Computed values

Si3 Sn1 (#115) / GW (G₀W₀@PBE) / calculated E_gap 0.64 eV
Nb1 Se5 Ta1 (#8) / PBEsol / calculated E_gap 0.00 eV
Cd4P6ICl (C2), -1.6% biaxial strain in the (010) plane / PBE / calculated E_gap 1.11 eV
MgPb (Pmma) / revPBE / calculated E_gap 0.00 eV
Mo2 Se1 Te3 (#156), +2.4% (0001) biaxial strain, out-of-plane dimension fixed / HSE06@PBE / calculated E_gap 0.85 eV
SnO2 (I-42d) / rVV10 (remark: doubtful: it relaxed to a cell whose proportions differ from the given one's by over 8%) / calculated E_gap 1.88 eV; vs measured: SnO2 (phase not stated): band gap = 3.6 eV (bulk, approximate)
Cl4 Mg1 Zn1, sheet / HSE06 / calculated E_gap 5.89 eV
anatase HfO2 (I41/amd) / HSE06@PBE / calculated E_gap 6.29 eV; vs measured: HfO2 (phase not stated): band gap = 5.6 eV (approximate, gate dielectric)
wurtzite GaSb (#186) / PBEsol+D3(BJ) / calculated E_gap 0.19 eV; vs measured: GaSb (P63mc): band gap = 0.84 eV (nanostructure, monochromated valence EELS onset)
Ag1 Cl2 Cu1 (#156), +2.4% (0001) biaxial strain, out-of-plane dimension fixed / PBE0 / calculated E_gap 2.77 eV
2H-SnS2 (#164) / GW (G₀W₀@PBE) / calculated E_gap 2.01 eV; vs measured: band gap = 2.17 eV
Al1 Co1 (#25), initial structure: Pm / PBE / calculated E_gap 0.00 eV; vs measured: Al1 Co1 (Pm-3m): band gap = 0 eV (metallic, no gap)
Ga5ScN6 (Cm) / PBE / calculated E_gap 2.17 eV
AlBP2 (P-62m) / LDA / calculated E_gap 0.00 eV
orthorhombic TiNiSi, +2% (001) biaxial strain, out-of-plane dimension fixed / PBEsol / calculated E_gap 0.00 eV
Nb2 S5 Se2 Te1 W2 (#6), sheared by +3.38% between the [010] and [100] axes / rSCAN / calculated E_gap 0.00 eV
C1 O2 (#180) / MS2 / calculated E_gap 6.86 eV
Hf1 O8 Ru2 Ti1 (#10), uniaxial strain ε = +1.2% along [100] / PBE / calculated E_gap 0.00 eV
Hg2 S1 Se1 Te2 Zn2 (#156), uniaxial strain ε = -1.5% along [0001] / PBE+D4 / calculated E_gap 0.00 eV
Ag1 Ba1 Cu1 O5 Y1 (#99), +0.5% biaxial strain parallel to (001) / SCAN / calculated E_gap 0.00 eV
Ge3N4 (P31c) / LDA / calculated E_gap 2.37 eV
4H-SiC, -3.6% biaxial strain parallel to (0001) / HSE06@PBE / calculated E_gap 2.84 eV; vs measured: unstrained SiC (4H polytype, P63mc): band gap = 3.26 eV
Ga1 In1 N2 (#186) / GW (G₀W₀@PBE) / calculated E_gap 0.83 eV; vs measured: In0.5Ga0.5N (alloy, wurtzite, P63mc): band gap = 1.75 eV (film, 295 K, optical absorption)
BaPO3 (P21/c), -1.5% uniaxial strain along [100] / PBE / calculated E_gap 5.28 eV